Calculated properties

HSE run on Bi16O16(BO2F)(SO3)7 (space group P1), spin polarization neglected finished: calculated least direct gap = 3.80 eV, density = 7.51 g/cm³
HSE run on KGeON (space group Pca2_1) finished: calculated least direct gap = 4.47 eV, calculated band gap with spin-orbit coupling = 4.47 eV
HSE run on Ag2HgSnSeS3 (space group Pc) finished: calculated least direct gap = 1.07 eV, calculated band gap with spin-orbit coupling = 1.05 eV, density = 5.71 g/cm³, energy above competing phases = 4 meV/atom
r2SCAN+rVV10 run on ordered Mg0.6Hg0.4Se (space group Imm2) finished: calculated least direct gap = 1.39 eV
HSE06+D3 run on LaWN3 (lanthanum tungsten nitride) (space group R3c) finished: calculated least direct gap = 2.17 eV, calculated band gap with spin-orbit coupling = 1.84 eV, density = 9.74 g/cm³, energy above competing phases = -97 meV/atom; vs measured: smallest direct gap = 2.2 eV (powder), band gap = 1.2 eV (powder)
HSE run on N-melilite (Y2Si3O3N4) finished: calculated least direct gap = 4.79 eV, calculated band gap with spin-orbit coupling = 4.10 eV
HSE run on ZnAs2 (zinc arsenide) (space group P2_1/c) finished: calculated least direct gap = 0.94 eV; vs measured: band gap = 0.9 eV (298 K)
HSE run on ZnSnF4 (zinc tin fluoride) (space group Pnna) finished: calculated least direct gap = 3.90 eV
HSE run on ZnIn2GeN4 (space group I-42m) finished: calculated least direct gap = 1.57 eV, calculated band gap with spin-orbit coupling = 1.56 eV
HSE run on PbSn3Te4 (lead tin telluride) (space group Pm-3m) finished: calculated least direct gap = 0.21 eV
HSE run on Ag2VO2(AsO4) (space group P-1) finished: calculated least direct gap = 2.94 eV, calculated band gap with spin-orbit coupling = 2.86 eV
HSE run on SrMgP3O2N5 (space group P2_1/c) finished: calculated least direct gap = 5.62 eV